Task: estimate the r2SCAN+SOC result for 2H-NbSe2 in P63/mmc (+4.5% uniaxial strain along [1-100]).
Answer: calculated band gap 0.00 eV
In experiments on unstrained NbSe2 (P63/mmc), the band gap is 0 eV (a metal, no gap).

Q: What does PBEsol give for Cu3Sr2O5 in Cmmm, No. 65 (-0.8% uniaxial deformation along [100])?
A: The calculated band gap is 0.00 eV.